With r2SCAN+rVV10, we obtain for BeNa2B2O5 (C2/c) a cell volume per atom of 10.1 A^3/atom. In experiments on it, the volume is 10.51 Å³/atom (293 K, diffraction).
With PBE, we obtain for the chromium vanadium nitride CrV3N4 (P-6m2) a cell volume per atom of 8.4 A^3/atom.
Calculations on the sodium lead bismuth telluride NaPbBiTe3 (Cm) with r2SCAN yield a cell volume per atom of 33.9 A^3/atom.
With PBE, we obtain for SbOF (P21/m) a cell volume per atom of 16.8 A^3/atom. In experiments on SbOF (Pnma), the volume is 16.62 Å³/atom (diffraction).
With r2SCAN+rVV10, we obtain for Mn2NiBe intermetallic (P4/mmm) a cell volume per atom of 11.2 A^3/atom.
Calculations on Fe2O3 (Cmc21) with r2SCAN+U yield a cell volume per atom of 15.9 A^3/atom. Experimentally, Fe2O3 (R-3c) has a volume of 10.04 Å³/atom (diffraction).
Calculations on CaYPt intermetallic (Pnma) with PBE yield a cell volume per atom of 26.4 A^3/atom.
With PBE, we obtain for fcc Ir (Fm-3m) a cell volume per atom of 14.5 A^3/atom. As measured, it has a volume of 14.15 Å³/atom (diffraction).
With r2SCAN+rVV10, we obtain for TlPt2S3 (R-3m) a cell volume per atom of 21.8 A^3/atom.
With r2SCAN, we obtain for the gadolinium titanium germanide GdTiGe (P4/nmm) a cell volume per atom of 21.4 A^3/atom. Experimentally, GdTiGe (P4/nmm) has a volume of 21.32 Å³/atom (diffraction).
With r2SCAN, we obtain for the titanium gold nitride Ti4Au4N3 (R-3m) a cell volume per atom of 13.1 A^3/atom.
With r2SCAN+rVV10, we obtain for Na2Sr(OH)2S·6H2O (P4mm) a cell volume per atom of 9.1 A^3/atom.
Calculations on V2FeB4 (Immm) with PBE yield a cell volume per atom of 8.4 A^3/atom.
With r2SCAN, we obtain for Tl2IrS2Cl (P21/m) a cell volume per atom of 23.9 A^3/atom.
Calculations on Ti2AgZn intermetallic (I4/mmm) (NM calculation) with r2SCAN yield a cell volume per atom of 16.0 A^3/atom.
Calculations on the lithium magnesium sulfide Li2MgS2 (P3m1) with r2SCANh yield a cell volume per atom of 17.6 A^3/atom.
With r2SCAN, we obtain for the sodium niobium oxide NaNbO3 (I-42d) a cell volume per atom of 14.2 A^3/atom. In the lab, NaNbO3 (Pbcm) shows a volume of 11.89 Å³/atom (diffraction).
With r2SCAN, we obtain for Ti6Os7P5 (P-6) a cell volume per atom of 14.1 A^3/atom.
Calculations on the lithium tantalum fluoride LiTaF6 (R-3) with r2SCAN yield a cell volume per atom of 13.3 A^3/atom.
Calculations on LuOF (P4/nmm) with HSE06 yield a cell volume per atom of 13.3 A^3/atom.
With r2SCAN, we obtain for ScCo2Sn3 intermetallic (P-4m2) a cell volume per atom of 19.2 A^3/atom.
Calculations on the potassium cobalt oxide KCoO2 (P4/nmm) with r2SCAN+rVV10 yield a cell volume per atom of 13.9 A^3/atom. In experiments on KCoO2 (P4/nmm), the volume is 14.36 Å³/atom (diffraction).
With r2SCAN+D4, we obtain for TaHfTeI7 (P2) a cell volume per atom of 39.0 A^3/atom.
With r2SCAN, we obtain for the iron vanadium oxide FeV2O6 (P42/mnm) a cell volume per atom of 9.8 A^3/atom.
With r2SCAN+rVV10, we obtain for the yttrium carbide Y4C3 (I-43d) a cell volume per atom of 17.3 A^3/atom.
Calculations on Co4Ti3GeSi2 (P3m1) with r2SCAN yield a cell volume per atom of 13.1 A^3/atom.
Calculations on TbNiGa intermetallic (P-62m) with PBE yield a cell volume per atom of 18.1 A^3/atom.
Calculations on the thorium vanadium oxide ThV2O6 (P4/mmm) with r2SCAN yield a cell volume per atom of 12.1 A^3/atom.
Calculations on K2InH6B (P21/c) with r2SCAN yield a cell volume per atom of 16.9 A^3/atom.
With r2SCAN, we obtain for α-Sn4Ir a cell volume per atom of 23.3 A^3/atom. In the lab, Sn4Ir (I41/acd) shows a volume of 22.66 Å³/atom (diffraction).
With PBE, we obtain for the chromium sulfide CrS2 (P2/c) a cell volume per atom of 20.4 A^3/atom.
With r2SCAN, we obtain for L12 InPt3 (Pm-3m) a cell volume per atom of 16.2 A^3/atom. Experimentally, it has a volume of 15.86 Å³/atom (diffraction).